Formula	Symmetry	Case	Theory	Volume [Å³ per atom]	experimental value
tetragonal CuPt4	I4/mmm, tetragonal	-	PET-OMat-S (machine-learned potential)	15	-
tetragonal Ga2AgAsTe2	I-4m2, tetragonal	-	r2SCAN meta-GGA	28	-
tetragonal GaZn2AuGd	I-4m2, tetragonal	-	HSE06 hybrid DFT	19	-
triclinic Al4SeS3H4	P1, triclinic	-	rVV10	20	-
SC16 AlAs	-	-	GFN1-xTB (tight binding)	19	AlAs (F-43m): volume = 22.67 Å³/atom (diffraction)
tetragonal AuNi2MgN	P4/mmm, tetragonal	-	HSE12s	12	-
orthorhombic GeH3Cl	Cmc21, orthorhombic	-	PET-OMat-S+D3(BJ) (machine-learned potential)	16	-
tetragonal Cu2CdSiSe4	I-42m, tetragonal	-	DFT (PBEsol)	22	-
monoclinic Cd2Ca3P4	C2/m, monoclinic	-	HSE06 hybrid DFT	22	-
tetragonal Pt8Ta	I4/mmm, tetragonal	+1.6% strain applied along the [100] axis	PET-OMat-S (machine-learned potential)	16	-
SrMg2P2	P-3m1	-	PET-OMAD-S (machine-learned potential)	23	-
Ba3SrPb2S8	C2	-	DFT (PBEsol)	29	-
tetragonal Ga3CuP2S2	P-4m2, tetragonal	-	HSE06 hybrid DFT	20	-
ScAuTe2	R-3m	-	BLYP	36	-
cubic Lu3MgO	Pm-3m, cubic	-	r2SCAN meta-GGA	21	-
hexagonal NaRb2P	P63/mmc, hexagonal	(0001) plane strained biaxially by -1.5%	r2SCAN meta-GGA	33	-
tetragonal RuHfY4	P4/mmm, tetragonal	-	HSE06 hybrid DFT	28	-
cubic Mo3HfN4	Pm-3m, cubic	-	r2SCAN meta-GGA	10	-
monoclinic AlGaCaSe2S2	P21, monoclinic	-	PET-OMat-S (machine-learned potential)	25	-
Sc5Co4Ni	P4/mmm	+0.8% uniaxial strain along [100]	SevenNet-l3i5 (machine-learned potential)	15	-
tetragonal AlB3N4	P-4m2, tetragonal	-	DFT (PBEsol)	7	-
monoclinic Nb3Si5As	C2, monoclinic	-	MS1	15	-
trigonal CuSrO6I	P312, trigonal	+1.5% strain applied along the [1-100] axis	r2SCAN+D4	14	-
ZrPtPdZn	I-4m2	-	optB88-vdW	17	-
tetragonal Ru6WTa	P4/mmm, tetragonal	-	r2SCAN meta-GGA	14	-
hexagonal GaIrSc	P-6m2, hexagonal	-	LAK	17	-
Zr2TiS3H3Cl3	Cm	-	DFT-LDA	15	-
Rb2AuCl	Fm-3m	-	DFT-LDA	29	-
rhombohedral SnSiGe2	R3m, rhombohedral	-	r2SCAN meta-GGA	25	-
tetragonal PbHgCu2Te4	I-42m, tetragonal	-	r2SCAN meta-GGA	31	-
orthorhombic SnCu2STe2	Cmc21, orthorhombic	-	DFT (PBEsol)	25	-
rhombohedral GaScN2	R-3m, rhombohedral	pressurized to 7.5 GPa	DFT (PBEsol)	10	-